Calculated properties

- PbFe2SnO6 (P4/mmm): PET-OMat-S (machine-learned potential) (remark: without LO-TO splitting) maximum zone-center phonon frequency (no LO-TO splitting) 551 cm-1
- FeMnSSe (R3m), (10-10) in-plane biaxial strain of +2.4%: vdW-DF (remark: doubtful) density of electronic states g(E) within roughly 0.2 eV on either side of the Fermi level 0.453 states/eV per atom, spin polarization around the Fermi energy 62.28 %
- Nb2TiVSi4 (Pmm2): DFT-PBEsol ΔEf -0.4 eV/atom
- CuPt-ordered Ga0.5Al0.5As (R3m): GFN1-xTB (tight binding) lowest optical phonon frequency at Γ (imaginary shown as negative) 44.02 cm-1
- Al6As5Sb (Cm): GFN1-xTB (tight binding) lowest optical phonon frequency at Γ (imaginary shown as negative) -34.83 cm-1
- ZnSnPAs (P3m1): DFT (LDA) lowest optical phonon frequency at Γ (imaginary shown as negative) 50.80 cm-1
- AsSbSTe2 (R3m): PBE+D3(BJ) (remark: without LO-TO splitting) maximum zone-center phonon frequency (no LO-TO splitting) 213 cm-1
- La2Mn2O7 (Fd-3m): HSE03 net magnetic moment μ 0.5 μB per atom
- Cd2ZnS2Se (Imm2), (010) in-plane biaxial strain of -2.4%: DFT (LDA) E(ε) − E(0) 8.780 meV atom⁻¹, mean in-plane normal stress in the tension-positive convention -2.492 GPa
- HfVN2 (Pmmm), -2.25% biaxial strain in (001), no Poisson relaxation: DFT-PBE density of electronic states g(E) within roughly 0.4 eV on either side of the Fermi level 0.368 states/eV per atom, largest local magnetic moment (spin contribution) 1.641 Bohr magnetons, mean in-plane normal stress in the tension-positive convention -16.49 GPa
- 27R-SiC, +2% axial strain in the [1-100] direction: GFN1-xTB (tight binding) me* 0.58 mₑ [lab value: unstrained SiC (α, wurtzite, P63mc): electron mass = 0.6 m_e]
- ordered Sn0.5Ge0.5O (Cmc21), at 4.5 GPa: HSE06@PBE calculated direct band gap 2.573 eV
- GeSb2S4, sheet, -1% equibiaxial in-plane strain: DFT-PBEsol (remark: doubtful) conduction band minimum below the vacuum level 4.8 eV
- ordered Hf0.75Zr0.25O2 (Amm2), +2% axial strain in the [001] direction: MACE-MPA-0 (machine-learned potential) average volume per atom 12 Å³ per atom
- In4YSc3N8 (P3m1), -3% biaxial strain in the (11-20) plane: DFT-PBEsol me* 0.19 mₑ
- Cu4VO4 (I-4): DFT-PBEsol average volume per atom 11 Å³ per atom
- SnWO5 (I4mm), at 3 GPa: SevenNet-l3i5 (machine-learned potential) average volume per atom 19 Å³ per atom
- Y3AlIn2N6 (P31m): PET-OMat-S (machine-learned potential) ΔEf -1.0 eV/atom
- NbTi3O8 (C2/m), (100) in-plane biaxial strain of -2.4%: DFT-r2SCAN (remark: doubtful: the average over energy may be far from the value at the Fermi level itself, and can even change the other way) density of electronic states g(E) within roughly 0.4 eV on either side of the Fermi level 0.335 states/eV per atom
- La3YO4Cl4 (I4mm): MACE-MPA-0 (machine-learned potential) (remark: without LO-TO splitting) maximum zone-center phonon frequency (no LO-TO splitting) 510 cm-1
- BaTaNb2O6 (Amm2): MACE-MPA-0 (machine-learned potential) Voigt–Reuss–Hill shear modulus 46.40 GPa, Hill Young's modulus EH 126.2 GPa
- InTe (P-6m2), (0001) in-plane biaxial strain of -0.75%: PBE+D4 average volume per atom 35 Å³ per atom [lab value: unstrained InTe (Fm-3m): volume = 29.22 Å³/atom (diffraction)]
- ordered Si0.5Sn0.5 (Pmma), -2% axial strain in the [010] direction: MACE-MPA-0 (machine-learned potential) (remark: without LO-TO splitting) maximum zone-center phonon frequency (no LO-TO splitting) 379 cm-1
- Hf2ZrS4Se2, sheet, +1.6% uniaxial strain along a shortest lattice vector: DFT-r2SCAN E(ε) − E(0) 2.361 meV atom⁻¹, uniaxial membrane stress (negative in compression) 1.230 N/m
- SiGe2N4 (R3m): PET-MAD-S 1.6 (machine-learned potential) average volume per atom 9 Å³ per atom
- Cd3SeTe2 (P3m1), -2.4% axial strain in the [0001] direction: DFT (LDA) average volume per atom 31 Å³ per atom
- L12 NaPb3: DFT-PBEsol (remark: doubtful) average band velocity magnitude at EF 6.000 10⁵ m/s
- H4Pb2CuO4Cl2 (P4mm), (001) in-plane biaxial strain of +1%: DFT-PBEsol largest local magnetic moment (spin contribution) 0.605 Bohr magnetons, E(ε) − E(0) 0.688 meV atom⁻¹, mean in-plane normal stress in the tension-positive convention 0.948 GPa
- MgNb2O6 (Pbcn), +0.75% shear strain between [100] and [010]: DFT-PBEsol hole conductivity effective mass (directional harmonic mean) 2.125 mₑ, E(ε) − E(0) 0.141 meV atom⁻¹, τ_shear 0.513 GPa
- CrB-type SrSi (Cmcm): DFT-r2SCAN density of electronic states g(E) within roughly 0.2 eV on either side of the Fermi level 0.298 states/eV per atom
- Al3P2As (P3m1): PBEsol+D3(BJ)-ATM lowest optical phonon frequency at Γ (imaginary shown as negative) 72.69 cm-1, ε∞ (isotropic average) 8.626
- GeSi2O6 (C222), (001) in-plane biaxial strain of -0.5%: DFT-PBEsol E(ε) − E(0) 0.337 meV atom⁻¹, mean in-plane normal stress in the tension-positive convention -0.575 GPa